Calculated properties

PBE gives Cr2TiN3 (chromium titanium nitride) (space group Immm) a formation enthalpy of -0.86 eV atom⁻¹.

r2SCAN gives LuBi(BO3)2 (space group P2_1) a formation enthalpy of -2.64 eV atom⁻¹.

r2SCAN gives RbBF4 (space group I4_1/amd) a formation enthalpy of -3.25 eV atom⁻¹. When RbBF4 (Pnma) is measured, the formation enthalpy is -1880 kJ/mol, or -3.247 eV/atom (298.15 K, National Bureau of Standards critical evaluation of thermochemical measurements).

PBE gives LiBaPO4 (space group Cc) a formation enthalpy of -2.70 eV atom⁻¹.

r2SCAN gives the Hf-Mn-Rh compound HfMn3Rh4 (space group Im-3m) a formation enthalpy of -0.66 eV atom⁻¹.

r2SCAN+rVV10 predicts that Na3Ni11Co3O28 (space group P1) has a formation enthalpy of -1.17 eV atom⁻¹.

r2SCAN gives Pb2Hg4CdF10 (lead mercury cadmium fluoride) (space group P4/mmm) a formation enthalpy of -1.95 eV atom⁻¹.

r2SCAN gives FrAgAt2 (space group P4/nmm) a formation enthalpy of -0.86 eV atom⁻¹.